Simulation summary

r2SCAN gives Au substituting for Pd in BaLaPd2Ga2 in P-3m1 (1 in 8) a DOS within ~0.4 eV of E_F of 0.788 states/eV per atom.
HSE06 predicts that Hg2 Se2 Te3 Zn3 in Imm2 (remark: doubtful: it includes the strain energy of another functional's geometry) has a mixing energy relative to Zn5Se2Te3 and Hg5Se2Te3 in the Imm2 structure of 6.684 meV per atom.
LDA gives the (110) In2 Se1 Sn1 surface in I-42d (4.5 Å thick layer) a conduction band minimum below the vacuum level of 4.0 eV.
HSE06 predicts that RbLiH2Br2Cl2 in C2 has a cell volume per atom of 27 Å³ per atom.
AK13 gives In at the Ti position (InTi) in O7 Si2 Sr1 Ti1 in Cmcm (1 out of 4) a net spin magnetisation per cell of 0.995 Bohr magnetons and a maximum atom-resolved spin moment of 0.767 Bohr magnetons.
PBEsol predicts that Sr3Mg2Au4Ga2 in P-3m1 has a DOS within ~0.4 eV of E_F of 0.521 states/eV per atom.
PET-MAD-S 1.6+D3(BJ) (machine-learned potential) predicts that HfSnS4 in Imma has a bulk modulus B_0 of 46 GPa.
r2SCAN gives KScSeS in C2/m a Debye temperature derived from elastic moduli of 350.2 K.
r2SCAN+D3(BJ) gives Hf2 S8 Sn1 Zr1 in Pm a cell volume per atom of 23 Å³ per atom.
LDA gives Sn at the Ta position (SnTa) (site 2 of 2) in C4 Hf1 Nb1 Ta2 in Pmm2 (1 out of 8) a DOS within ~0.4 eV of E_F of 0.298 states/eV per atom.
HSE06 predicts that As at the S position (AsS) (next to 1 Mg and 3 Zn) in Mg1 S2 Se1 Zn2 in Cm (1 out of 12) has a calculated largest energy gap near the Fermi level of 1.830 eV, a calculated energy gap between occupied and unoccupied states of 1.037 eV, a net spin magnetisation per cell of 1 Bohr magnetons and a maximum atom-resolved spin moment of 0.345 Bohr magnetons.
HSE06 gives a neutral Cu vacancy in Ti2CuAl3 in R-3m (48-atom cell, from the pure elements) (remark: doubtful: it includes the strain energy of another functional's geometry) an E_form of 1.8 eV.
PBEsol gives the (001) Al2 Lu1 Ni1 surface in Cmcm (16.9 Å thick layer) a surface energy per unit area of 2.0 J m-2.
LDA predicts that a neutral vacancy on the Cr sublattice (VCr) (site 1 of 2) in Ag1 Cr2 O8 Sc1 in I-4m2 (calculated in a cell of 36 atoms) (remark: doubtful: the run may have ended in a false, metastable or unconverged electronic or spin state) has a net spin magnetisation per cell of 0.000 Bohr magnetons and a maximum atom-resolved spin moment of 0.000 Bohr magnetons.
r2SCAN+rVV10 predicts that the (101) Sb3 Ti5 surface in I4/mcm (12.0 Å thick layer) has an electron work function of 4.1 eV.
PBEsol gives ScRhPtIn in I-4m2 a formation energy per atom of -0.9 eV atom⁻¹.
HSE06 gives C at the O position (CO) in Ba2 Bi1 O6 Ta1 in R-3 (1 out of 18) a calculated largest energy gap near the Fermi level of 1.475 eV, a calculated energy gap between occupied and unoccupied states of 1.475 eV and a net spin magnetisation per cell of 2 Bohr magnetons. As measured, Ba2 Bi1 O6 Ta1 (R-3) has a band gap of 3.2 eV (film, 40 nm, optical absorption).
r2SCAN gives Ag4Fe2Sn2Se7S in Pm (remark: not the ground state; doubtful: it includes the strain energy of another functional's geometry) a formation energy per atom of -0.3 eV atom⁻¹.
r2SCAN+D3(BJ) predicts that Si substituting for O (4-fold site) in perovskite YTiO3 in Pnma (1 in 24) (remark: doubtful: it includes the strain energy of another functional's geometry) has a substitution energy E_sub of 9.0 eV.
LDA gives a neutral vacancy on the Ge sublattice (VGe) in B1 Ge2 Mn6 in P31m (calculated in a cell of 27 atoms) a DOS within ~0.4 eV of E_F of 0.828 states/eV per atom, a near-E_F spin polarization of -5.98 %, a net spin magnetisation per cell of 53 Bohr magnetons and a maximum atom-resolved spin moment of 3.459 Bohr magnetons.
PBEsol predicts that W at the Hf position (WHf) (6-fold site) in Co4 Ge4 Hf3 in C2/m (1 out of 9) has a DOS within ~0.4 eV of E_F of 0.673 states/eV per atom.
HISS predicts that the (10-11) surface of MgCoO3 in R-3 (8.1 Å film) has an IP of 7.0 eV.
HSE06 predicts that the (101) surface of Pt4AgCu5 in P4/mmm (5.4 Å film) has a DOS within ~0.2 eV of E_F of 0.430 states/eV per atom.
r2SCAN predicts that the (101) Rh3 Ti2 Y1 surface in P4/mmm (8.8 Å thick layer) has a calculated energy band gap of 0.0 eV.
PBEsol gives Mo2 N6 Ti1 Zr3 in C2/m a DOS within ~0.4 eV of E_F of 0.423 states/eV per atom, a G_H of 152.1 GPa, an isotropic Young's modulus in the Voigt–Reuss–Hill (VRH) scheme of 384.7 GPa, an isotropic Poisson ratio (VRH) of 0.265, a longitudinal sound velocity v_l (polycrystalline) of 7.961 km/s and an isotropic aggregate V_S of 4.501 km/s.
PBEsol gives Se substituting for S (site 1 of 2) in Sc4S3 in Cmmm (1 in 12) a DOS within ~0.4 eV of E_F of 0.532 states/eV per atom.
PET-OMat-S (machine-learned potential) predicts that a neutral Sn vacancy in Au2SnSb2 in R-3m (35-atom cell, from the pure elements) has an E_form of 1.1 eV.
HSE06 gives Co3 Ni8 in C2/m (remark: doubtful: it includes the strain energy of another functional's geometry) a formation energy per atom of -0.1 eV atom⁻¹.
PET-OMat-S (machine-learned potential) gives Pb at the Sc position (PbSc) (site 2 of 2) in Ga1 N5 Sc2 Y2 in R3m (1 out of 6) a substitution energy E_sub of 6.5 eV.
vdW-DF-C09 gives S at the Te position (STe) (site 5 of 7) in Cd5 Mg1 Te7 Zn1 in R3m (1 out of 21) a calculated largest energy gap near the Fermi level of 0.722 eV and a calculated energy gap between occupied and unoccupied states of 0.722 eV.
HSE06 gives the (100) Ag5 S1 Se2 surface in Imm2 (8.8 Å thick layer) a calculated energy band gap of 0.0 eV.
r2SCAN gives Be substituting for Bi in Bi2O2Se in I4/mmm (1 in 10) a length of lattice vector a of 3.829 Å, a c lattice constant of 12.46 Å, a ⟨d⟩ from the doped site to its 4 NNs of 1.755 Å and a relative variation of the volume per atom of -1.848 %.